Simulation summary

Be15Hf6Ni8 (Fm-3m)
functional: PBE
largest atomic spin magnetic moment: 0.000 μB

Hf2TiVO8 (Pm)
functional: PBE
largest atomic spin magnetic moment: 0.940 μB

manganese telluride (R-3m)
functional: PW91
largest atomic spin magnetic moment: 4.032 μB
experimental value: MnTe (NiAs type, P63/mmc): ordered moment = 5 μB (for Mn)

Li2CoCl4 (Cmmm), -4.5% (001) biaxial strain
functional: r²SCAN
largest atomic spin magnetic moment: 2.604 μB
experimental value: unstrained Li2CoCl4 (Cmmm): ordered moment = 2.1 μB (for Co, 1.5 K, zero-field neutron powder diffraction)

Co3Cd2C (P4_332)
functional: PBE
largest atomic spin magnetic moment: 0.750 μB

CuZn2O3 (P3m1)
functional: PBE
largest atomic spin magnetic moment: 0.151 μB

cubic perovskite potassium nickel trifluoride
functional: PBE
remark: not the ground state
largest atomic spin magnetic moment: 1.827 μB
experimental value: ordered moment = 2.2 μB (cubic, for Ni, 4.2 K)

Cr2Ti2O7 (C2/m)
functional: r²SCAN
largest atomic spin magnetic moment: 2.610 μB